Calculated properties

Q: What does HSE06 give for a Cu_Rh center in Ru5Rh2Al7 (P2/m, #10) (substitution level 1/4)?
A: The near-Fermi-level density of states (DOS, window half-width ≈ 0.4 eV) is 0.329 states/eV per atom.

Task: estimate the r2SCAN result for Ca2Ru4B2SnSi3 (I4mm, #107).
Answer: calculated energy band gap 0.00 eV

Q: What does r2SCAN give for a neutral Se-on-Ga antisite in Y4GaTeSe2 (P2/m) (32-atom cell)?
A: The average outward breathing displacement of the defect's nearest neighbours is 0.104 Å and the largest host-atom relaxation distance is 0.163 Å.

Task: estimate the HSE06 result for a (11-20)-oriented surface of Sc3HfPd4 (R-3m, #166) (6.9 Å thin film) (remark: doubtful: it includes the strain energy of another functional's geometry).
Answer: γ_surf 1.30 J m⁻²

Q: What does PBEsol give for a (11-20)-oriented surface of In3AlP4 (R-3m, #166) (5.7 Å thin film)?
A: The near-Fermi-level density of states (DOS, window half-width ≈ 0.2 eV) is 0.549 states/eV per atom.

Task: estimate the HSE06 result for a (010)-oriented surface of Pd13Ni2 (P-1, #2) (12.6 Å thin film).
Answer: near-Fermi-level density of states (DOS, window half-width ≈ 0.2 eV) 0.428 states/eV per atom, spin polarization ratio near the Fermi energy -55.42 % and largest atomic spin magnetic moment 1.546 μ_B

Task: estimate the evGW@r²SCAN result for MgBeGe2P4 (C2, #5).
Answer: calculated energy band gap 2.04 eV

Q: What does HSE06 give for a (100)-oriented surface of Pu2Rh2In (P4/mbm, #127) (11.1 Å thin film)?
A: The workfunction is 3.12 eV.

When MgMoO4 (C2/m) is measured, the band gap is 4.97 eV (single crystal, optical absorption edge).
Q: What does DSH give for wolframite-type MgMoO4 (P2/c, #13)?
A: The calculated maximum bandgap in the neighbourhood of the Fermi energy is 5.213 eV and the calculated occupied-unoccupied gap is 5.213 eV.

Task: estimate the r2SCAN result for a (110)-oriented surface of Pd8Sn (I4/mmm, #139) (17.6 Å thin film).
Answer: near-Fermi-level density of states (DOS, window half-width ≈ 0.2 eV) 1.036 states/eV per atom

Task: estimate the r2SCAN result for MgCrO3 (R-3, #148).
Answer: near-Fermi-level density of states (DOS, window half-width ≈ 0.4 eV) 0.450 states/eV per atom, spin polarization ratio near the Fermi energy 100 % and largest atomic spin magnetic moment 1.886 μ_B

Task: estimate the HSE06 result for a (111)-oriented surface of Cs2CeCl6 (Fm-3m, #225) (12.2 Å thin film).
Answer: calculated energy band gap 3.52 eV

Q: What does PBEsol give for MoRh2Co (Pmm2, #25)?
A: The calculated energy band gap is 0.00 eV.

Task: estimate the r²SCAN+rVV10 result for a (010)-oriented surface of Y2CrMnO6 (P21/c, #14) (8.5 Å thin film) (remark: not the ground state).
Answer: ionization energy 4.71 eV

Q: What does r2SCAN give for a V_Cs^0 center in CsSnSb (C2/m, #12) (36-atom supercell, referenced to the pure elements)?
A: The energy of formation is 1.71 eV.

Q: What does WC give for a (010)-oriented surface of CdZn4S2Te3 (Cm, #8) (4.2 Å thin film) (remark: doubtful: it includes the strain energy of another functional's geometry)?
A: The γ_surf is 0.33 J m⁻².

Q: What does r²SCAN+SOC give for the (010) surface of WMo (Amm2) (4.4 Å film)?
A: The γ_surf is 3.14 J m⁻².

Q: What does PBEsol give for a Zn_Sn center (site 3 of 3) in Au5InSn6 (P-3m1, #164) (substitution level 1/18)?
A: The near-Fermi-level density of states (DOS, window half-width ≈ 0.4 eV) is 0.397 states/eV per atom.

Q: What does PBEsol give for a B_C center (next to 3 Hf and 3 Nb) in HfTaNb2C4 (R3m, #160) (substitution level 1/16)?
A: The energy of substitution is 0.55 eV.

Task: estimate the TASK result for a (110)-oriented surface of CdHgS2 (I-42d, #122) (4.1 Å thin film).
Answer: ionization energy 5.92 eV

Task: estimate the r2SCAN result for a (10-10) film of CoPt (about 9 Å thick, with Ni for the outermost Pt).
Answer: near-Fermi-level density of states (DOS, window half-width ≈ 0.2 eV) 0.777 states/eV per atom, spin polarization ratio near the Fermi energy -55.83 % and largest atomic spin magnetic moment 2.155 μ_B

Task: estimate the WC result for Ba4Te3Se (Im-3m, #229).
Answer: me* 0.25 m_0

Q: What does vdW-DF-cx give for a Pd_Ru center in RuCoCu2 (P4/mmm, #123) (substitution level 1/9) (remark: doubtful)?
A: The total magnetization of the cell is 18.27 μ_B.

Task: estimate the LDA result for a sheet of InGaSe3 (Cmc21) (2 layers).
Answer: ionization energy 6.14 eV